Computed values

Ge2PdPt3Si2 in Pm, monoclinic; vdW-DF-cx; volume: 15.9 Å³ per atom
Cu6SbSn in Pmm2, orthorhombic, under uniaxial strain of -1.5% in the [001] direction; DFT (PBE); volume: 14.8 Å³ per atom
C5W4Zr in P-6m2, hexagonal; DFT (PBEsol); volume: 10.8 Å³ per atom
Sr2ZnSn3O9 in P4/mmm, at 4.5 GPa; rigid-ion Morse (force field); volume: 12.9 Å³ per atom
BaNi2P2 in I4/mmm, tetragonal, (001)-plane biaxial strain: -2%; DFT (PBEsol); volume: 17.5 Å³ per atom
β-CSi; DFT (PBE); volume: 10.6 Å³ per atom [experiment: volume = 10.35 Å³/atom (diffraction)]
Co7Ni in Pmm2, orthorhombic; MEAM (force field); volume: 11.0 Å³ per atom
BiGaO3 in Pm-3m, cubic; DFT (PBE); volume: 11.9 Å³ per atom
CRuZr in P-62m, hexagonal; DFT (PBE); volume: 12.7 Å³ per atom
Br6CsRbSn in F-43m, cubic; PET-OMat-S (machine-learned potential); volume: 38.6 Å³ per atom
MoO4W in P-6m2, hexagonal; PET-MAD-S 1.6+D3(BJ) (machine-learned potential); volume: 11.6 Å³ per atom
AgIn in C2/m, monoclinic; DFT (PBEsol); volume: 20.1 Å³ per atom
C5TaW4 in P-6m2, hexagonal, (0001)-plane biaxial strain: +3%; DFT (PBEsol); volume: 11.0 Å³ per atom
FeMnNi6 in Fm-3m, cubic; PET-OMat-S (machine-learned potential); volume: 11.2 Å³ per atom
NbO5V in Cm, monoclinic, P = 4 GPa; PET-OMat-S (machine-learned potential); volume: 13.3 Å³ per atom
CoGe2 in Cmce, orthorhombic; DFT (r2SCAN); volume: 14.1 Å³ per atom
N3Ti2Zr in I4/mmm, tetragonal, under uniaxial strain of -1.5% in the [100] direction; DFT (PBEsol); volume: 10.2 Å³ per atom
CrTaTe4 in P2/m, monoclinic, under uniaxial strain of +2% in the [010] direction; rev-vdW-DF2; volume: 26.7 Å³ per atom
Sn in P63/mmc; GFN1-xTB (tight binding); volume: 34.5 Å³ per atom [experiment: Sn (I41/amd): volume = 27.05 Å³/atom (diffraction)]
Ni4ZnO5 in Immm, -0.75% biaxial strain in the (001) plane; DFT (PBEsol); volume: 8.9 Å³ per atom
BIn5N4P2 in P3m1, trigonal, (0001)-plane biaxial strain: +1%; SevenNet-0+D3(BJ) (machine-learned potential); volume: 16.8 Å³ per atom
AlCuLa4O8 in C2/m, monoclinic, (010)-plane biaxial strain: -1.2%; MACE-MPA-0 (machine-learned potential); volume: 13.7 Å³ per atom
GeSi in R3m, rhombohedral, (11-20)-plane biaxial strain: +0.5%; Tersoff (force field); volume: 21.4 Å³ per atom
Cd3MgS2Se2 in Cm, monoclinic, (001)-plane biaxial strain: -2%; PW91; volume: 26.8 Å³ per atom
MnRb2Te2 in Ibam, orthorhombic, (001)-plane biaxial strain: -2.25%; DFT (PBEsol); volume: 37.1 Å³ per atom [experiment: unstrained MnRb2Te2 (Ibam): volume = 39.08 Å³/atom (diffraction)]
AsGa; PBE+D3; volume: 23.5 Å³ per atom [experiment: volume = 22.59 Å³/atom (diffraction)]
Ti3W3Sb2 in R32; DFT (r2SCAN); volume: 16.7 Å³ per atom
Ca2MnF6 in Cmce; PBE+U; volume: 13.3 Å³ per atom
O6SnTa3 in P63/mcm, hexagonal; DFT (PBE); volume: 14.5 Å³ per atom
LuO3Y in P3m1, trigonal; DFT (PBE); volume: 13.4 Å³ per atom
AlGaSb2 in P3m1, trigonal, (11-20)-plane biaxial strain: -1.5%; DFT (LDA); volume: 27.5 Å³ per atom
BiSb3Te6 in R3m, rhombohedral; DFT (LDA); volume: 31.8 Å³ per atom